DFT results

formula & space group & case & experiment & functional & remark & result \\
\hline
hexagonal SiO$_{2}$ & P6$_{2}$22 & -1.5% axial strain in the [1$\bar{1}$00] direction & - & non-SCC DFTB (tight binding) & - & E$_{strain}$ 1.113 meV atom⁻¹; uniaxial stress (tension positive) -1.804 GPa \\
trigonal CuCd$_{2}$MgS$_{4}$ & P3m1 & - & - & PBEsol & - & mean atomic volume 22 Å^3/atom \\
monoclinic Al$_{2}$InN$_{3}$ & Cm & - & - & PBE+D3 & - & theoretical E$_{g}$ (direct) 1.826 eV \\
trigonal WNbSe$_{2}$Te$_{2}$ & P3m1 & +3.6% axial strain in the [1$\bar{1}$00] direction & - & LDA & - & density of states within about 0.2 eV of the Fermi energy 0.552 states/eV per atom \\
paraelectric hexagonal GaYO$_{3}$ & - & - & - & PBEsol & - & ε$_{s}$ 25 \\
rhombohedral AlYO$_{3}$ & R$\bar{3}$c & - & - & AM05 & - & theoretical E$_{g}$ (direct) 5.101 eV \\
face-centered cubic Au & - & - & C44 = 42 GPa (fcc), Poisson's ratio = 0.42 (fcc, as drawn), longitudinal speed of sound = 3.24 km/s (polycrystal, 295 K), transverse speed of sound = 1.2 km/s (polycrystal, 295 K), Debye temperature = 165 K (compiled low-temperature limit) & r2SCAN & - & elastic stiffness coefficient c$_{44}$ 27.15 GPa; Poisson's ratio (Voigt–Reuss–Hill average) 0.441; polycrystalline longitudinal sound velocity 3.126 km s⁻¹; polycrystalline transverse sound velocity 1.014 km s⁻¹; Debye temperature (elastic) 132.2 K \\
cubic diamond (C) & - & +1.8% [110]/[001] shear strain & unstrained C (diamond, Fd-3m): static permittivity = 5.6 (at MHz) & PBEsol & - & ε$_{s}$ 6 \\
orthorhombic Ni$_{4}$Co$_{2}$FeMn & Pmm2 & - & - & PET-OMat-S (machine-learned potential) & - & lowest zone-centre optic mode frequency (negative when imaginary) 147.9 cm^-1 \\
tetragonal Pd$_{2}$Lu$_{2}$Si & P4/mbm & - & - & PET-OMat-S (machine-learned potential) & without LO-TO splitting & maximum zone-center phonon frequency (no LO-TO splitting) 184 cm^-1 \\
Co2Ni2GeSi3 & Pm & -3% biaxial strain in the (100) plane & - & GFN1-xTB (tight binding) & - & mean atomic volume 13 Å^3/atom \\
tetragonal Ni$_{2}$LaGe$_{2}$ & I4/mmm & - & - & MACE-MPA-0 (machine-learned potential) & - & mean atomic volume 18 Å^3/atom \\
monoclinic PtZrS$_{4}$ & P2/m & -1.5% equibiaxial strain in (100) & - & PBE+D3(BJ) & - & conduction-band effective mass 0.46 m_e \\
monoclinic In$_{2}$CdSe$_{2}$Te$_{2}$ & C2 & -3% axial strain in the [100] direction & - & PBE & - & conduction-band effective mass 0.10 m_e \\
orthorhombic NiTiAs & Pnma & - & - & PBE & - & largest local spin magnetic moment μ$_{spin}$ 0.000 μB \\
MgW & Cmmm & +1.5% biaxial strain in the (001) plane, other dimensions held & - & PET-OMAD-S (machine-learned potential) & - & E$_{strain}$ 9.682 meV atom⁻¹; mean in-plane stress σ$_{∥}$ (positive = tensile) 6.063 GPa \\
monoclinic Sc$_{2}$GeSiO$_{7}$ & Cm & pressurized to 12 GPa & - & PBE & - & ε$_{s}$ 11 \\
BaPbZr2O6 & Amm2 & - & - & HSE06@PBE & - & theoretical E$_{g}$ (direct) 5.162 eV \\
anti-CdI2-type Ti2O & P-3m1 & +1% biaxial strain in the (0001) plane & unstrained Ti2O (anti-CdI2 type, P-3m1): a = 2.96 Å (298 K); unstrained Ti2O (hexagonal, P-3m1): density = 5 g/cm³ (X-ray density) & PBEsol & - & lattice parameter a 2.983 Å; c lattice constant 4.694 Å; theoretical density 5.130 g/cm^3; mean nearest-neighbor separation 2.114 Å; distance from titanium to the closest atom in its first coordination shell 2.114 Å; longest Ti bond length in the first coordination shell 2.114 Å \\
CdSnSSe & - & nanosheet, -0.8% in-plane biaxial strain & - & PBEsol & without LO-TO splitting & maximum zone-center phonon frequency (no LO-TO splitting) 264 cm^-1 \\
Si5Ge4Sn & R3m & - & - & r2SCAN & - & mean atomic volume 22 Å^3/atom \\
Sn2SSe3 & - & sheet & - & PBE0@PBE & - & EA 4.8 eV \\
monoclinic ZrSi$_{5}$Ge$_{6}$ & C2 & - & - & PBEsol & - & formation energy from the elements 0.2 eV per atom \\
Sc2Ag5Al & R-3m & -1% uniaxial strain along [11-20] & - & MACE-MPA-0 (machine-learned potential) & - & E$_{strain}$ 0.140 meV atom⁻¹; uniaxial stress (tension positive) -0.230 GPa \\
Al3P2As & P3m1 & -0.8% biaxial strain in the (0001) plane & - & HSE06@PBE & - & theoretical energy gap 1.9 eV \\
tetragonal Sb$_{2}$OSe$_{2}$ & P4/nmm & -3% axial strain along [100] at fixed cross-section & - & PBE+D3(BJ) & - & E$_{strain}$ 8.852 meV atom⁻¹; uniaxial stress (tension positive) -4.348 GPa \\
trigonal SnSi$_{2}$Ge$_{3}$ & P3m1 & +1% axial strain in the [0001] direction & - & PBEsol & - & mean atomic volume 24 Å^3/atom \\
monoclinic Cr$_{2}$CaSiO$_{6}$ & C2 & - & - & r2SCAN & - & largest local spin magnetic moment μ$_{spin}$ 2.950 μB \\
Cd4ZnTe5 & R3m & - & - & Stillinger-Weber (force field) & - & K$_{0}$ 45 GPa \\
rhombohedral Nb$_{2}$Sr$_{3}$O$_{8}$ & R$\bar{3}$m & - & - & PBE & doubtful & m$_{h}$* (harmonic average over directions) 2.273 m_e \\
orthorhombic TaCuS$_{3}$ & Pnma & +2.4% equibiaxial strain in (001) & - & PBEsol & - & conduction-band effective mass 1.08 m_e \\
orthorhombic ordered Sn$_{0.25}$Ge$_{0.25}$Si$_{0.5}$O$_{2}$ & Pmmm & +2.25% [100]/[001] shear strain & - & PBE & - & mean nearest-neighbor separation 1.841 Å; distance from silicon to the closest atom in its first coordination shell 1.759 Å; longest Si bond length in the first coordination shell 1.969 Å \\